{"compound": "Al₆Rh₅Fe", "space_group": "Immm, #71", "method": "r²SCAN", "calculated band-gap energy [eV]": 0.0}
{"compound": "C₂ONSF", "space_group": "Pca2₁, #29", "system": "(203) surface plane", "method": "r2SCAN+D4", "E_surf [J m⁻²]": 0.1}
{"compound": "BeHg₂Te₃", "space_group": "Imm2, #44", "method": "r²SCAN", "G [GPa]": 19, "Young modulus [GPa]": 51}
{"compound": "Ba₃P₆O₆N₈", "space_group": "P-3, #147", "method": "r²SCAN", "theoretical density [g cm⁻³]": 4.43, "energy relative to competing phases [meV/atom]": -69, "cohesive energy per atom [eV per atom]": 5.35}
{"compound": "FeTlF₆", "space_group": "R-3, #148", "method": "r2SCAN+U", "V/N [Å3/atom]": 14}
{"compound": "Sb₈Te₉", "space_group": "R-3m, #166", "method": "r2SCAN+rVV10", "theoretical density [g cm⁻³]": 6.37, "energy relative to competing phases [meV/atom]": -2, "cohesive energy per atom [eV per atom]": 2.76, "Fermi-level density of states [per eV per atom]": 0.01}
{"compound": "chalcopyrite InCuS₂", "space_group": "I-42d, #122", "method": "r2SCAN+rVV10", "magnetization M [μB per atom]": 0.0}
{"compound": "CuAsTe", "space_group": "Pnma, #62", "method": "r2SCAN+rVV10", "theoretical density [g cm⁻³]": 6.06, "energy relative to competing phases [meV/atom]": -1, "cohesive energy per atom [eV per atom]": 3.28, "Fermi-level density of states [per eV per atom]": 0.18}
{"compound": "BaCa2P2", "space_group": "P-3m1", "method": "AFQMC on cohesion (against r2SCAN+rVV10)", "cohesive energy correction ΔE_coh from AFQMC [eV per atom]": -0.33}
{"compound": "Mn4Fe2Ga3", "space_group": "I4/mmm", "method": "r²SCAN", "magnetization M [μB per atom]": 0.0}
{"compound": "NbTh₂B₆C₃", "space_group": "P6/mmm, #191", "method": "PBEsol", "V/N [Å3/atom]": 11}
{"compound": "Mn₂RaSb₂", "space_group": "P-3m1, #164", "method": "r²SCAN", "calculated band-gap energy [eV]": 0.4}
{"compound": "GaNbGe", "space_group": "Cmcm, #63", "method": "r²SCAN", "magnetization M [μB per atom]": 0.0}
{"compound": "Cu₂Ti₃O", "space_group": "P4₁32, #213", "method": "r²SCAN", "remark": "the magnetic order is undecided", "magnetization M [μB per atom]": 0.0}
{"compound": "GaTa₂", "space_group": "I4/mcm, #140", "method": "r²SCAN", "calculated band-gap energy [eV]": 0.0}
{"compound": "Fe3Al2Ge4", "space_group": "Cmcm", "method": "PBEsol", "V/N [Å3/atom]": 13}
{"compound": "ZnLiNaTe₂", "space_group": "I-4m2, #119", "method": "G0W0@r2SCAN (with r2SCAN's spin-orbit coupling added)", "calculated min. direct gap (G0W0, incl. SOC) [eV]": 2.52, "calculated energy difference between the lowest direct and fundamental quasiparticle gaps (G₀W₀ including spin–orbit coupling) [eV]": 0.20}
{"compound": "RuYB₂", "space_group": "Pnma, #62", "method": "r²SCAN", "G [GPa]": 115, "Young modulus [GPa]": 288}
{"compound": "Mn3Ga2Al", "space_group": "Cmmm", "system": "transition: Néel", "method": "r²SCAN", "magnetic disordering energy [meV per spin]": 147, "local magnetic moment size in the magnetically disordered state relative to the ordered state [%]": 100, "pressure change ΔP induced by magnetic disorder [GPa]": 0.6}
{"compound": "NaCr2S4", "space_group": "P2/m", "system": "(101) surface", "method": "r²SCAN", "E_surf [J m⁻²]": 0.4}
{"compound": "Ni₆Ca₂P₅", "space_group": "I4/mmm, #139", "method": "r²SCAN", "magnetization M [μB per atom]": 0.0}
{"compound": "GaMgAgTe₃", "space_group": "Cc, #9", "method": "r²SCAN", "theoretical density [g cm⁻³]": 5.09, "energy relative to competing phases [meV/atom]": 23, "cohesive energy per atom [eV per atom]": 2.93}
{"compound": "AlGeO₃", "space_group": "P-31m, #162", "method": "AFQMC on cohesion (with the RPA's size correction)", "auxiliary-field QMC cohesive energy E_coh [eV per atom]": 5.689, "fraction of the cohesive energy due to electron correlation [%]": 35}
{"compound": "Ti₂SbP", "space_group": "P6₃/mmc, #194", "method": "r²SCAN", "magnetization M [μB per atom]": 0.0}
{"compound": "Ga3Se", "space_group": "R-3m", "method": "the RPA on the bulk modulus (on r2SCAN's orbitals)", "bulk modulus K calculated within the RPA [GPa]": 53.3}
{"compound": "V₃K₂O₈", "space_group": "P4bm, #100", "method": "PBEsol+DMFT at 600 K, paramagnetic", "maximum DMFT instantaneous local moment √⟨m_z²⟩ [μ_B]": 1.62, "largest persistent on-site moment along one axis in the paramagnetic DMFT solution [μ_B]": 0.95, "DMFT band gap in the paramagnetic phase [eV]": 1.05, "measured": "optical gap = 0.5 eV (in the basal plane, ab-plane reflectance with Kramers-Kronig analysis)"}
{"compound": "CuUP₂", "space_group": "I4/mmm, #139", "method": "r²SCAN", "formation enthalpy [eV per atom]": -0.8}
{"compound": "Zr₃ScN₄", "space_group": "Pm-3m, #221", "method": "r2SCAN, quasi-harmonic to first order", "r2SCAN-calculated average linear thermal expansivity at room temperature [ppm/°C]": 6.6, "mean α_L (r²SCAN, 300–1000 K) [ppm/°C]": 7.8, "r2SCAN Grüneisen parameter γ at room temperature": 1.77, "thermal pressure coefficient αK_T at room temperature calculated with r²SCAN [MPa/K]": 4.89}
{"compound": "NbAuAl2", "space_group": "P4/mmm", "method": "r²SCAN", "G [GPa]": 47, "Young modulus [GPa]": 128}
{"compound": "TiGa2", "space_group": "I41/amd", "method": "r²SCAN", "V/N [Å3/atom]": 15}
{"compound": "PbErH", "space_group": "P4/nmm, #129", "system": "(110) surface plane", "method": "r2SCAN+rVV10", "E_surf [J m⁻²]": 0.9}
{"compound": "wurtz-stannite GaCd₂AgS₄", "method": "r2SCAN+rVV10", "G [GPa]": 18, "Young modulus [GPa]": 48}